First-principles data

| Crystal | Symmetry | System | Functional | Remark | Result | experiment |
|---|---|---|---|---|---|---|
| monoclinic ordered MoSe1.25S0.75 | Cm, no. 8 | - | HSE06@PBE | - | calculated electronic band gap 1.3 eV | - |
| NaCl-type ThSb | - | - | LDA | - | DOS within ~0.2 eV of EF 0.761 states/eV per atom; mean magnitude of the group velocity on the Fermi surface 5.901 10⁵ m/s | - |
| cubic ordered Mg0.5Zn0.5Al2O4 | F-43m, no. 216 | - | PBE+D3(BJ) | doubtful: it includes the strain energy of another functional's geometry | ΔE_mix vs. Fd-3m MgAl2O4 and Fd-3m ZnAl2O4 -1.675 meV atom⁻¹ | - |
| orthorhombic ScAlPAs | Pmn21, no. 31 | (100) slab, 8.2-Å-thick slab | r2SCAN | doubtful: the cells may differ in a second way, such as a distortion that only some of them made, so their differences needn't come from the stated change | ionization potential (IP) 4.8 eV | - |
| wurtzite ZnS | P63mc | (10-10) surface, 9.8 Å film | HSE06@PBE | - | calculated lowest direct bandgap 3.466 eV | bulk ZnS (2H, P63mc): band gap 3.91 eV (2 K, gap at Gamma) |
| stishovite (SiO2) | P42/mnm | (001) surface, 5.4 Å film | r2SCAN+D4 | - | ionization potential (IP) 8.3 eV | SiO2 (amorphous): ionisation energy 9.4 eV |
| rhombohedral ordered K0.5Li0.5TaO3 | R3, no. 146 | - | HSE06@PBE | - | calculated largest spacing between adjacent energy levels near the Fermi level 4.787 eV; calculated E_gap (HOMO-LUMO) 4.787 eV | - |
| tetragonal Na3PS4 | P-421c | - | PBE+D3 | - | ΔHf -1.1 eV/atom | - |
| monoclinic Co6Pd | C2/m, no. 12 | - | MEAM (force field) | - | shear modulus (VRH average) 102.9 GPa; E_VRH 269.5 GPa; Poisson's ratio from the Hill-averaged bulk and shear moduli 0.309; vL (polycrystal) 6.335 km/s; polycrystalline shear wave velocity 3.331 km/s; elastic-constant Debye temperature TD 487.6 K | - |
| monoclinic ordered WS1.5Se0.5 | P2/m, no. 10 | freestanding sheet, 1L | LDA | doubtful | electron affinity χ 3.8 eV | - |
| rocksalt ZrC | Fm-3m, no. 225 | - | PBE | - | lattice parameter along the a axis 4.710 Å; mass density 6.564 g/cm³; average nearest-neighbor distance ⟨dNN⟩ 2.355 Å; smallest interatomic separation 2.355 Å | a = 4.696 Å (cubic, 298 K), density 6730 kg/m³ |
| rock-salt SnSe | Fm-3m | (110) surface, 6.3 Å film | LDA | - | calculated electronic band gap 0.0 eV | bulk SnSe (Pnma): band gap 0.88 eV (polycrystal, 95% dense, UV-Vis-NIR reflectance) |
| trigonal ordered MoS0.5Se1.5 | P3m1, no. 156 | neutral Mo vacancy (next to 3 S and 3 Se), 24 atoms/cell | LDA | - | net spin magnetization integrated over the cell 0.004 Bohr magnetons; maximum site-projected spin moment 0.000 Bohr magnetons | - |
| YCI | - | Cl at the C position in a sheet, doped with 25% chlorine | PBE | doubtful | electron work function 4.5 eV | - |
| trigonal GaAlNP | P3m1, no. 156 | (11-20) slab, 3.5-Å-thick slab | LDA | - | electron affinity χ 3.4 eV | - |
| L12 Pt3Mn | Pm-3m | (111) surface, 6.8 Å film | PBE | - | magnetization M 1.2 μB/atom | - |
| orthorhombic MgZn2O3 | Imm2, no. 44 | (010) slab, 9.7-Å-thick slab | r2SCAN | - | average nearest-neighbor distance ⟨dNN⟩ 1.922 Å; film thickness t from the outermost nuclear positions 7.971 Å; smallest interatomic separation 1.855 Å | - |
| trigonal WVN2 | P-3m1, no. 164 | (10-10) slab, 7.3-Å-thick slab | WC | doubtful: it includes the strain energy of another functional's geometry | E_surf 2.6 J/m2 | - |
| rhombohedral Cs2PtCl3I3 | R3m, no. 160 | (11-20) slab, 12.1-Å-thick slab | PBE | - | ionization potential (IP) 6.0 eV | - |
| TiPdSi2 | Pmc21 | (010) surface, 14.3 Å film | PBEsol | - | average nearest-neighbor distance ⟨dNN⟩ 2.426 Å; film thickness t from the outermost nuclear positions 13.57 Å; smallest interatomic separation 2.353 Å | - |
| monoclinic BaAsBr | Cc, no. 9 | (010) slab, 9.8-Å-thick slab | LDA | doubtful: the cells may differ in a second way, such as a distortion that only some of them made, so their differences needn't come from the stated change | ionization potential (IP) 3.9 eV | - |
| tetragonal AuNiSn | I4/mmm, no. 139 | (001) slab, 6.3-Å-thick slab | PBEsol | - | DOS within ~0.2 eV of EF 0.768 states/eV per atom | - |
| tetragonal Mg4Sb2O | I4/mmm, no. 139 | (001) slab, 7.2-Å-thick slab | MACE-MPA-0 (machine-learned potential) | - | E_surf 0.4 J/m2 | - |
| zinc-blende GaN | F-43m | (110) surface, 4.8 Å film | PBEsol | - | electron affinity χ 4.3 eV | GaN (P63mc): electron affinity 4.1 eV (n-type) |